{"compound": "SrYAgTe3", "space_group": "Pnma", "method": "r2SCAN+rVV10", "u_rms(Y) along a at 298 K [Å]": 0.107, "RMS atomic displacement (Y, b axis, 298 K) [Å]": 0.096, "u_rms of Y along c at 298 K [Å]": 0.109, "u_rms(Te) along a at 298 K [Å]": 0.108, "RMS atomic displacement (Te, b axis, 298 K) [Å]": 0.100, "u_rms of Te along c at 298 K [Å]": 0.115}
{"compound": "dizirconium silicide", "space_group": "I4/mcm, #140", "system": "at T = 300 K", "method": "DFT-r2SCAN", "cubic force at classical thermal amplitudes (% of harmonic)": 11, "four-phonon share of heat-carrying phonon scattering in per cent": 3, "coherence contribution to lattice thermal conductivity in percent": 0.00}
{"compound": "Ag2Zn2TeO6", "space_group": "C2/m, #12", "method": "r2SCAN + spin-orbit coupling", "remark": "The undoped crystal's own electrons and holes change the coefficient by 10 μV/K or more up to 10¹⁸ per cm³ at 900 K, and the second set's often at heavier doping and lower temperature too. Those values hang on the gap, and on giving electrons and holes the same relaxation time. r2SCAN usually makes a gap too narrow. HSE06 gives these bands a gap of 2.12 eV", "intrinsic S at 600 K [μV K⁻¹]": -581, "intrinsic S at 900 K [μV K⁻¹]": -408}
{"compound": "Sr2YBiO6", "space_group": "P2_1/c, #14", "method": "DFT-r2SCAN", "mean Sr on-site force constant [N/m]": 105, "mean Y on-site force constant [N/m]": 248, "mean Bi on-site force constant [N/m]": 486, "mean O on-site force constant [N/m]": 152}
{"compound": "La2Cu(SeO3)4", "space_group": "P2_1/c, #14", "method": "DFT-r2SCAN", "root-mean-square displacement of La along one axis at 298 K [Å]": 0.091, "root-mean-square displacement of Cu along one axis at 298 K [Å]": 0.131, "root-mean-square displacement of Se along one axis at 298 K [Å]": 0.110, "root-mean-square displacement of O along one axis at 298 K [Å]": 0.141}
{"compound": "Y3Pd", "space_group": "Pnma, #62", "method": "DFT-r2SCAN", "root-mean-square displacement of Y along one axis at 298 K [Å]": 0.106, "root-mean-square displacement of Pd along one axis at 298 K [Å]": 0.118}
{"compound": "ScAlCO", "space_group": "R-3m, #166", "system": "at T = 600 K", "method": "DFT-r2SCAN", "κ_L along a [W/m-K]": 8.2, "κ_lat (b axis) [W/m-K]": 8.2, "lattice thermal conductivity κ_l in the c direction [W/m-K]": 7.6}
{"compound": "Li2Ga2GeS6", "space_group": "Fdd2, #43", "system": "electrons in the conduction band", "method": "HSE06 + spin-orbit coupling", "S (600 K, doping 1e+18 cm⁻³) [μV K⁻¹]": -686, "S (600 K, doping 1e+19 cm⁻³) [μV K⁻¹]": -487, "S (600 K, doping 1e+20 cm⁻³) [μV K⁻¹]": -291, "S (600 K, doping 1e+21 cm⁻³) [μV K⁻¹]": -103}
{"compound": "arsenic selenide", "space_group": "C2/m, #12", "system": "mobile holes (h⁺)", "method": "r2SCAN + spin-orbit coupling", "remark": "The undoped crystal's own electrons and holes change the coefficient by 10 μV/K or more up to 10¹⁸ per cm³ at 600 K and up to 10¹⁹ at 900 K, and the second set's often at heavier doping and lower temperature too. Those values, of which some even have their sign reversed, hang on the gap, and on giving electrons and holes the same relaxation time. r2SCAN usually makes a gap too narrow. HSE06 gives these bands a gap of 1.03 eV", "(S²σ/τ)_max at T = 300 K [×10¹⁰ W/(m K² s)]": 25, "(S²σ/τ)_max at T = 600 K [×10¹⁰ W/(m K² s)]": 41, "(S²σ/τ)_max at T = 900 K [×10¹⁰ W/(m K² s)]": 49}
{"compound": "Na2BaSi2O6", "space_group": "P21", "system": "electrons", "method": "HSE06 + spin-orbit coupling", "(S²σ/τ)_max at T = 300 K [×10¹⁰ W/(m K² s)]": 2.8, "(S²σ/τ)_max at T = 600 K [×10¹⁰ W/(m K² s)]": 7.8, "(S²σ/τ)_max at T = 900 K [×10¹⁰ W/(m K² s)]": 14}
{"compound": "Pb4Zr2Ta2O13", "space_group": "P1", "method": "DFT-r2SCAN", "remark": "without LO-TO splitting", "highest-frequency Γ mode without LO–TO splitting [cm^-1]": 861}
{"compound": "tetragonal molybdenum dioxide", "method": "r2SCAN+U", "remark": "without LO-TO splitting", "highest-frequency Γ mode without LO–TO splitting [cm^-1]": 576, "observed": "MoO2 (monoclinic, P21/c): highest zone-centre phonon = 740 cm⁻¹ (film, Raman spectroscopy)"}
{"compound": "DyCo(CN)6·4H2O", "space_group": "Cmcm, #63", "method": "r2SCAN and r2SCAN+rVV10", "frequency of the highest polar LO mode [cm^-1]": 3751}
{"compound": "AgZn2GaSe4", "space_group": "Pm", "method": "HSE06 + spin-orbit coupling", "undoped electrical conductivity over relaxation time along the best-conducting direction at 300 K [×10¹⁸ per Ω m s]": 4.8e-05, "undoped electrical conductivity over relaxation time along the best-conducting direction at 600 K [×10¹⁸ per Ω m s]": 0.025, "undoped electrical conductivity over relaxation time along the best-conducting direction at 900 K [×10¹⁸ per Ω m s]": 0.25, "undoped electrical conductivity over relaxation time along the second principal axis at 300 K [×10¹⁸ per Ω m s]": 3.1e-05, "undoped electrical conductivity over relaxation time along the second principal axis at 600 K [×10¹⁸ per Ω m s]": 0.017, "undoped electrical conductivity over relaxation time along the second principal axis at 900 K [×10¹⁸ per Ω m s]": 0.18}
{"compound": "Ba6Nd2Ti4O17", "space_group": "P6_3/mmc, #194", "method": "DFT-r2SCAN", "remark": "has imaginary modes; without LO-TO splitting", "highest-frequency Γ mode without LO–TO splitting [cm^-1]": 891}
{"compound": "hexagonal BTO", "space_group": "P6_3/mmc, #194", "method": "DFT-r2SCAN", "remark": "has imaginary modes; without LO-TO splitting", "highest-frequency Γ mode without LO–TO splitting [cm^-1]": 776, "observed": "BaTiO3 (P4mm): highest zone-centre phonon = 515 cm⁻¹ (single crystal, Raman)"}
{"compound": "Sc3VO7", "space_group": "C2221", "system": "holes", "method": "HSE06 + spin-orbit coupling", "S (900 K, doping 1e+18 cm⁻³) [μV K⁻¹]": 775, "S (900 K, doping 1e+19 cm⁻³) [μV K⁻¹]": 576, "S (900 K, doping 1e+20 cm⁻³) [μV K⁻¹]": 380, "S (900 K, doping 1e+21 cm⁻³) [μV K⁻¹]": 199}
{"compound": "orthorhombic PdSe2", "space_group": "Pbca", "method": "r2SCAN + spin-orbit coupling", "remark": "The undoped crystal's own electrons and holes change the coefficient by 10 μV/K or more up to 10²⁰ per cm³ at 300 K, up to 10²⁰ at 600 K and up to 10²⁰ at 900 K, and the second set's often at heavier doping and lower temperature too. Those values, of which some even have their sign reversed, hang on the overlap, and on giving electrons and holes the same relaxation time. r2SCAN can close a real gap. HSE06 gives these bands a gap of 0.57 eV", "undoped a-axis Seebeck coefficient at 300 K [μV K⁻¹]": -164, "undoped a-axis Seebeck coefficient at 600 K [μV K⁻¹]": -146, "undoped a-axis Seebeck coefficient at 900 K [μV K⁻¹]": -124, "intrinsic Seebeck coefficient along the b axis at 300 K [μV K⁻¹]": -153, "intrinsic Seebeck coefficient along the b axis at 600 K [μV K⁻¹]": -154, "intrinsic Seebeck coefficient along the b axis at 900 K [μV K⁻¹]": -143}
{"compound": "Cd2SnO4", "space_group": "Pbam", "system": "electrons", "method": "HSE06 + spin-orbit coupling", "S (300 K, doping 1e+18 cm⁻³) [μV K⁻¹]": -291, "S (300 K, doping 1e+19 cm⁻³) [μV K⁻¹]": -118, "S (300 K, doping 1e+20 cm⁻³) [μV K⁻¹]": -30}
{"compound": "Y2CoGeO6", "space_group": "P2_1/c, #14", "system": "at T = 600 K", "method": "r2SCAN+U", "κ_L along a [W/m-K]": 3.3, "κ_lat (b axis) [W/m-K]": 3.4, "lattice thermal conductivity κ_l in the c direction [W/m-K]": 3.4}
{"compound": "sulvanite Cu3NbTe4", "system": "at T = 600 K", "method": "r2SCAN+rVV10", "lattice contribution to the thermal conductivity [W/m-K]": 2.6, "κ_L (isotopically pure) [W/m-K]": 2.7, "lattice contribution to the thermal conductivity with 100 nm grains [W/m-K]": 1.7, "lattice component of thermal diffusivity [mm²/s]": 1.7, "ρc_v [MJ/(m³ K)]": 1.59, "heat-capacity-weighted anharmonic phonon linewidth as a percentage of frequency": 3.0}
{"compound": "Cu2AuInS4", "space_group": "I-42m, #121", "method": "DFT-r2SCAN", "average phonon frequency of the Cu atoms [cm^-1]": 136, "average phonon frequency of the Au atoms [cm^-1]": 52, "average phonon frequency of the In atoms [cm^-1]": 117, "average phonon frequency of the S atoms [cm^-1]": 256}
{"compound": "CaBi3O6", "space_group": "R-3, #148", "system": "mobile holes (h⁺)", "method": "HSE06 + spin-orbit coupling", "S (600 K, doping 1e+18 cm⁻³) [μV K⁻¹]": 15, "S (600 K, doping 1e+19 cm⁻³) [μV K⁻¹]": 15, "S (600 K, doping 1e+20 cm⁻³) [μV K⁻¹]": 14, "S (600 K, doping 1e+21 cm⁻³) [μV K⁻¹]": 5}
{"compound": "Rb2Pd3S4", "space_group": "Fddd, #70", "method": "DFT-r2SCAN", "root-mean-square displacement of Rb along one axis at 0 K [Å]": 0.059, "root-mean-square displacement of Pd along one axis at 0 K [Å]": 0.041, "root-mean-square displacement of S along one axis at 0 K [Å]": 0.054}
{"compound": "Cu8Fe2O5(PO4)4", "space_group": "C2, #5", "method": "r2SCAN+U and HSE06", "remark": "signs depend on the cell's orientation", "piezoelectric polarisation per unit strain, e14 [C m⁻²]": -0.15, "piezoelectric polarisation per unit strain, e16 [C m⁻²]": -0.06, "piezoelectric polarisation per unit strain, e21 [C m⁻²]": -0.08, "piezoelectric polarisation per unit strain, e22 [C m⁻²]": -0.15, "piezoelectric polarisation per unit strain, e23 [C m⁻²]": -0.01, "piezoelectric polarisation per unit strain, e25 [C m⁻²]": -0.07}
{"compound": "Ca3MgSe4", "space_group": "P4/mmm, #123", "method": "r2SCAN+rVV10", "specific heat at constant volume at 298 K [J/(g K)]": 0.412}
{"compound": "Sr5Al9", "space_group": "R-3m, #166", "method": "DFT-r2SCAN", "average phonon frequency of the Sr atoms [cm^-1]": 107, "average phonon frequency of the Al atoms [cm^-1]": 205}
{"compound": "ZrP2O6F2", "space_group": "P-3m1, #164", "method": "DFT-HSE06", "electronic contribution to the dielectric constant": 2.61, "optical refractive index": 1.62, "birefringence Δn": 0.128, "reflectance in the transparent region below the gap": 0.056, "clamped-ion polarisability [Å³ per formula unit]": 12.3}
{"compound": "InGeTe3", "space_group": "P-31m, #162", "method": "DFT-r2SCAN", "Fröhlich-model mass m* of valence-band holes [m0]": 0.56, "m_e* (Fröhlich model) [m0]": 0.40}
{"compound": "Fe3Al", "space_group": "Immm", "method": "DFT-PBEsol", "ρ_a(300 K) [μΩ cm]": 22, "resistivity ρ_b at T = 300 K [μΩ cm]": 25, "c-axis resistivity at 300 K [μΩ cm]": 28, "observed": "Fe3Al (Fm-3m): resistivity = 80 μΩ cm"}
{"compound": "Hf2TiO6", "space_group": "P42/mnm", "system": "holes", "method": "r2SCAN + spin-orbit coupling", "(S²σ/τ)_max at T = 300 K [×10¹⁰ W/(m K² s)]": 6.0, "(S²σ/τ)_max at T = 600 K [×10¹⁰ W/(m K² s)]": 16, "(S²σ/τ)_max at T = 900 K [×10¹⁰ W/(m K² s)]": 28}
{"compound": "BaFe(BO3)2", "space_group": "P-1, #2", "method": "r2SCAN+U", "remark": "without LO-TO splitting", "highest-frequency Γ mode without LO–TO splitting [cm^-1]": 1264}